Simulation summary

Compound, Space group, System, Functional, V/N [Å3/atom], measured
ordered RbAgSe0.5Te0.5, "P-6m2, no. 187", -, N12, 32.2, -
ZnHg2STe2, "Cm, no. 8", -, r2SCAN, 29.7, -
Nb2CuSb3, "P-4m2, no. 115", -1.5% uniaxial deformation along [001], HSE06, 19.4, -
AlIrTaLi, "F-43m, no. 216", P = 4 GPa, r2SCAN, 14.1, -
Al4Ag4S5O3, "P1, no. 1", -, r2SCAN, 18.0, -
Cd2Mg3ZnO6, P1, -, HSE06, 13.2, -
PtNb4, "R-3m, no. 166", -, LDA, 16.7, -
fluorite-type platinum dialuminide, -, -, vdW-DF-cx, 17.2, volume = 17.20 Å³/atom (diffraction)